PTeCl9 (Ima2): theory against experiment

Volume. In the lab it is 28.65 Å³/atom (diffraction). Calculations give 28.22 Å³/atom with r2SCAN+D4 and 27.63 Å³/atom with r2SCAN+rVV10.